First-principles data

We ran r2SCAN meta-GGA on LiAu2Al (Fm-3m) and found that its theoretical E_gap is 0.0 eV.
We ran an optimally tuned hybrid with spin-orbit coupling on LiMg3GaO5 (Cm) and found that its theoretical E_gap is 7.2 eV.
We ran HSE06 hybrid DFT on AgAuSe (Cmme) and found that its theoretical E_gap is 1.4 eV.
We ran HSE06 hybrid DFT on NaTlSe2 (R-3m) and found that its theoretical E_gap is 0.8 eV.
We ran r2SCAN meta-GGA on CsB3O5 (P41) and found that its theoretical E_gap is 5.1 eV. In the lab, CsB3O5 (P212121) shows an optical gap of 7.42 eV (absorption edge).
When WO2Cl2 (Pmc21) is calculated with HSE06 hybrid DFT, the theoretical E_gap is 3.2 eV. Experimentally, WO2Cl2 (Cc) has a band gap of 2.8 eV (UV-vis diffuse reflectance).
We ran r2SCAN meta-GGA on Ca7SCl12 (R-3) and found that its theoretical E_gap is 5.2 eV.
We ran r2SCAN meta-GGA on PbHg2F6 (P-3m1) and found that its theoretical E_gap is 1.7 eV.
When Sr2ZnO2Cl2 (I4/mmm) is calculated with DD-r²SCANH with spin-orbit coupling, the theoretical E_gap is 4.9 eV. Measurements on it find a band gap of 3.66 eV (powder, 295 K, diffuse reflectance).
We ran r²SCAN+rVV10 on K3NbWO7 (P21/m) and found that its theoretical E_gap is 2.1 eV.
We ran HSE06 hybrid DFT on cubic perovskite CsNbO3 and found that its theoretical E_gap is 2.5 eV.
When SrI2 (Pnnm) is calculated with r²SCAN+rVV10, the theoretical E_gap is 4.3 eV.
When Li2AlO2F (P-3m1) is calculated with r2SCAN meta-GGA, the theoretical E_gap is 7.8 eV.
We ran r2SCAN meta-GGA on ordered CaMg0.75Hg0.25 (Im-3m) and found that its theoretical E_gap is 0.0 eV.
We ran an optimally tuned hybrid on TiNF (Pmmn) and found that its theoretical E_gap is 1.5 eV.
When Mg2CdIn (Fm-3m) is calculated with r2SCAN meta-GGA, the theoretical E_gap is 0.0 eV.
When Zn4Al4Mo3O16 (P63mc) is calculated with r2SCAN meta-GGA, the theoretical E_gap is 1.9 eV.
When chalcopyrite AgGaS2 (I-42d) is calculated with DD-RSH-CAM with spin-orbit coupling, the theoretical E_gap is 2.8 eV. In experiments on it, the band gap is 2.7 eV.
When In2TeCl6 (Fm-3m) is calculated with r²SCAN+rVV10, the theoretical E_gap is 2.6 eV.
We ran DFT (PBE) on YCd3 (Pm-3m) and found that its theoretical E_gap is 0.0 eV.
We ran r²SCAN+rVV10 on CsCdSb (P63/mmc) and found that its theoretical E_gap is 0.5 eV.
When KY(CN2)2 (R-3m) is calculated with r2SCAN meta-GGA, the theoretical E_gap is 3.2 eV.
We ran HSE06 hybrid DFT on CaPbTi2O6 (Pmc21) and found that its theoretical E_gap is 3.2 eV.
We ran r2SCAN meta-GGA on Li2MgPd (Fm-3m) and found that its theoretical E_gap is 0.0 eV.